DFT results

PET-OMat-S (machine-learned potential) predicts that InGa2N3 (#119) (under uniaxial strain of +2% in the [001] direction, other dimensions fixed) (remark: without LO-TO splitting) has a highest zone-center phonon frequency of 606 cm-1. PET-MAD-S 1.6+D3(BJ) (machine-learned potential) predicts that SrV2O6 (Fm-3m) (remark: without LO-TO splitting) has a highest zone-center phonon frequency of 876 cm-1. MEAM (force field) predicts that MnFe2 (Fmmm) (remark: without LO-TO splitting) has a highest zone-center phonon frequency of 247 cm-1. LDA predicts that CsCl-type thallium iodide (remark: without LO-TO splitting) has a highest zone-center phonon frequency of 37 cm-1. In the lab, it shows a zone-centre TO phonon of 53 cm⁻¹ (CsCl type, infrared absorption). rigid-ion Morse (force field) gives Mg3Zn2O5 (#166) (remark: without LO-TO splitting) a highest zone-center phonon frequency of 722 cm-1. PET-MAD-S 1.6 (machine-learned potential) predicts that WMoP3N (#8) (remark: without LO-TO splitting) has a highest zone-center phonon frequency of 708 cm-1. GGA-PBE predicts that LaLuO3 (lanthanum lutetium oxide) (#156) (uniaxial [0001] strain of +1.6%) (remark: without LO-TO splitting) has a highest zone-center phonon frequency of 506 cm-1. MACE-MPA-0 (machine-learned potential) gives WHf3O8 (Cmmm) (remark: without LO-TO splitting) a highest zone-center phonon frequency of 709 cm-1. GGA-PBE gives ZnHgSeTe (#25) (ε_biax = -0.5% in the (100) plane) (remark: without LO-TO splitting) a highest zone-center phonon frequency of 175 cm-1. GGA-PBEsol predicts that Au4NBr (P-43m) (remark: without LO-TO splitting) has a highest zone-center phonon frequency of 658 cm-1. GGA-PBEsol gives spinel tricobalt tetrasulfide (ε_biax = +2.25% in the (001) plane) (remark: without LO-TO splitting) a highest zone-center phonon frequency of 418 cm-1. Experimentally, Co3S4 (cubic thiospinel, Fd-3m) has a highest zone-centre phonon of 389 cm⁻¹ (film, Raman spectroscopy). PET-MAD-S 1.6 (machine-learned potential) gives Ru3AgS3 (#176) (remark: without LO-TO splitting) a highest zone-center phonon frequency of 405 cm-1. r²SCAN gives NiSc (#221) (ε_biax = +3% in the (001) plane) (remark: without LO-TO splitting) a highest zone-center phonon frequency of 193 cm-1. GGA-PBEsol gives an atomically thin sheet of Sb4S3SeTe2 (uniaxially strained by +4% along a shortest lattice vector, transverse dimensions unchanged) (remark: without LO-TO splitting) a highest zone-center phonon frequency of 243 cm-1. MACE-MPA-0 (machine-learned potential) gives BaAg2ZrTe4 (#35) (at 2 gigapascals) (remark: without LO-TO splitting) a highest zone-center phonon frequency of 230 cm-1. EAM (force field) gives Fe2Co3Pt (#65) (remark: without LO-TO splitting) a highest zone-center phonon frequency of 319 cm-1. LDA predicts that LiTlCl3 (#225) (remark: without LO-TO splitting) has a highest zone-center phonon frequency of 257 cm-1. SevenNet-0 (machine-learned potential) predicts that ScAlO3 (R3) (remark: without LO-TO splitting) has a highest zone-center phonon frequency of 686 cm-1. PET-OMat-S (machine-learned potential) gives TiWRu2 (#123) (remark: without LO-TO splitting) a highest zone-center phonon frequency of 269 cm-1. GGA-PBEsol predicts that an atomically thin sheet of PtS (platinum(II) sulfide) (remark: without LO-TO splitting) has a highest zone-center phonon frequency of 329 cm-1. PET-OMat-S (machine-learned potential) predicts that InAuPdSn (#216) (remark: without LO-TO splitting) has a highest zone-center phonon frequency of 121 cm-1. PBE+D3(BJ) predicts that HfZrS4 (#164) (at 1 gigapascals) (remark: without LO-TO splitting) has a highest zone-center phonon frequency of 350 cm-1. EAM (force field) gives NiAg (#166) (remark: without LO-TO splitting) a highest zone-center phonon frequency of 225 cm-1. RPBE+D3 gives rock-salt rubidium fluoride (ε_biax = -3% in the (110) plane, all other strains zero) (remark: without LO-TO splitting) a highest zone-center phonon frequency of 166 cm-1. Experiment gives unstrained RbF (Fm-3m) a highest zone-centre phonon of 156 cm⁻¹ (far-infrared reflection).